DFT results

With DFT-PBEsol, we obtain for rock-salt CsF [Fm-3m] (-3% biaxial strain in the (001) plane) a mean atomic volume of 25.3 A^3/atom. Experimentally, unstrained CsF (Fm-3m) has a volume of 27.11 Å³/atom (diffraction).

Calculations on cubic TiNbMo2 [Fm-3m] with DFT-PBE yield a mean atomic volume of 16.4 A^3/atom.

Calculations on L12 MgAg3 ((001)-plane biaxial strain: -2.4%) with DFT-PBEsol (remark: doubtful: the k-mesh, or the interpolation on it, may be too coarse) yield a mean atomic volume of 16.8 A^3/atom. In the lab, unstrained MgAg3 (Pm-3m) shows a volume of 17.34 Å³/atom (diffraction).

With DFT-PBEsol, we obtain for trigonal CaMg2SbAs [P-3m1] (2/2 superlattice) a ρ_calc of 3.735 g cm⁻³, an average nearest-neighbor distance ⟨dNN⟩ of 2.813 Å, a lattice parameter along the a axis of 4.492 Å, a cell length c of 14.52 Å, an average distance between Sb and its 7 nearest neighbours of 2.976 Å and an average distance between As and its 7 nearest neighbours of 2.876 Å.

With DFT (LDA), we obtain for zinc-blende CdS [F-43m] (+2.25% biaxial strain in the (110) plane) a strain energy Es of 6.959 meV per atom and a half-trace of the in-plane stress tensor (compression negative) of 2.197 GPa.

Calculations on moissanite-6H (silicon carbide) with DFT-PBEsol yield an arithmetic mean of the Voigt and Reuss shear moduli of 186.5 GPa, a polycrystalline Young's modulus (Hill) of 436.9 GPa, an energy relative to zinc blende of -1.18 meV per atom, a Voigt-Reuss-Hill Poisson ratio ν_VRH of 0.171 and an estimated Vickers hardness (empirical correlation) of 28.16 GPa. Experimentally, it has a shear modulus of 183 GPa (α (mainly 6H), ceramic, pressureless sintered with B, residual graphite, density 3.163 g/cm3, ultrasonic wave speeds), a Young's modulus of 410 GPa (α (mainly 6H), ceramic, 99.3% dense, sintered with 3700 ppm B, minor graphite), a Poisson's ratio of 0.17 (6H) and a Knoop hardness of 2480 kgf/mm² (6H).

Calculations on tetragonal NbSiAs [P4/nmm] ((001)-plane biaxial strain: -2%) with DFT-r2SCAN yield a c-axis resistivity–mean free path product of 84.73 10⁻¹⁶ Ω m², a strain energy Es of 14.91 meV per atom and a half-trace of the in-plane stress tensor (compression negative) of -7.686 GPa.

With DFT-PBEsol, we obtain for B1 rubidium hydride a compression modulus of 12 GPa. When RbH (Fm-3m) is measured, the bulk modulus is 10 GPa (powder, high-pressure X-ray diffraction).

With DFT-PBEsol, we obtain for rock-salt lead selenide (biaxially strained by +2.25% in the (001) plane, cell otherwise fixed) an average nearest-neighbor distance ⟨dNN⟩ of 3.052 Å, a minimum first-shell distance around Pb of 3.052 Å and a largest Pb–ligand distance in the first coordination shell of 3.120 Å.

Calculations on tetragonal WMoCuAl5 [P4/mmm] with DFT-PBE yield a N(E) within ~0.2 eV of EF of 0.122 states/eV per atom.

Calculations on CuAu-ordered InGaP2 [P-4m2] with DFT-PBE yield a mean atomic volume of 23.7 A^3/atom.

With DFT-PBEsol, we obtain for smithsonite (ZnCO3) [R-3c] a compression modulus of 131 GPa. When it is measured, the bulk modulus is 124 GPa (compression equation of state).

Calculations on tetragonal MoCoNiCu [I-4m2] with DFT-r2SCAN yield a N(E) within ~0.2 eV of EF of 0.724 states/eV per atom, an average vF of 3.029 10⁵ m/s, a directionally averaged bare plasma frequency of 4.325 eV, an intraband plasma energy for polarisation parallel to the basal plane of 5.078 eV, a Drude plasma energy ħω_p along the c axis of 2.129 eV and a bulk resistivity × MFP, directional mean of 9.442 10⁻¹⁶ Ω m².

Calculations on cubic NaLi3Br4 [Pm-3m] with DFT-PBEsol yield a ρ_calc of 3.489 g cm⁻³, an average nearest-neighbor distance ⟨dNN⟩ of 2.786 Å, a lattice parameter along the a axis of 5.572 Å, an average distance between Na and its 6 nearest neighbours of 2.786 Å and an average distance between Li and its 6 nearest neighbours of 2.786 Å.

Calculations on CdO [Fm-3m] (+1.5% biaxial strain in the (111) plane, other dimensions held) with DFT (LDA) (remark: doubtful) yield a N(E) within ~0.2 eV of EF of 0.049 states/eV per atom.

With MACE-MPA-0 (machine-learned potential), we obtain for ScInN2 [P3m1] a mean atomic volume of 15.2 A^3/atom.

Calculations on antiperovskite Ti3AlC with DFT-PBEsol (remark: without LO-TO splitting) yield a highest-frequency Γ mode without LO–TO splitting of 709 cm⁻¹.

Calculations on ilmenite-type cadmium metagermanate with PET-OMAD-S (machine-learned potential) yield a mean atomic volume of 11.4 A^3/atom. In the lab, CdGeO3 (C2/c) shows a volume of 13.41 Å³/atom (diffraction).

With DFT-PBEsol, we obtain for cubic potassium bismuthide a mean atomic volume of 39.1 A^3/atom. When K3Bi (P63/mmc) is measured, the volume is 45.17 Å³/atom (diffraction).

Calculations on B2NAs [P-4m2] (at 9 GPa) with DFT-r2SCAN yield a lattice parameter along the a axis of 2.949 Å, a cell length c of 4.230 Å, a ρ_calc of 4.992 g cm⁻³, an average nearest-neighbor distance ⟨dNN⟩ of 1.758 Å, a minimum first-shell distance around N of 1.692 Å and a largest N–ligand distance in the first coordination shell of 1.692 Å.

With DFT-r2SCAN, we obtain for TiRhIrAl [P4mm] (on the lattice of TiRhCoAl) a N(E) within ~0.2 eV of EF of 0.735 states/eV per atom, an average vF of 3.256 10⁵ m/s, a directionally averaged bare plasma frequency of 4.478 eV, an intraband plasma energy for polarisation parallel to the basal plane of 5.187 eV, a Drude plasma energy ħω_p along the c axis of 2.522 eV and a bulk resistivity × MFP, directional mean of 10.16 10⁻¹⁶ Ω m².

With DFT-r2SCAN, we obtain for tetragonal WCu2Pt [P4/mmm] an elastic stiffness constant C13 of 198.3 GPa, an elastic stiffness constant C33 of 204.3 GPa, an elastic stiffness constant C44 of 39.61 GPa, a directionally averaged bare plasma frequency of 5.467 eV, an intraband plasma energy for polarisation parallel to the basal plane of 6.234 eV and a Drude plasma energy ħω_p along the c axis of 3.458 eV.

With DFT-PBEsol, we obtain for B2 CaTl a ρ_calc of 7.318 g cm⁻³, an average nearest-neighbor distance ⟨dNN⟩ of 3.303 Å, a lattice parameter along the a axis of 3.814 Å and an average Tl-site bond length (8 nearest neighbors) of 3.303 Å. Experiment gives it a = 3.855 Å (CsCl type).

With DFT-PBEsol, we obtain for cubic Mo3Ir [Pm-3n] (remark: doubtful) a N(E) within ~0.2 eV of EF of 1.093 states/eV per atom.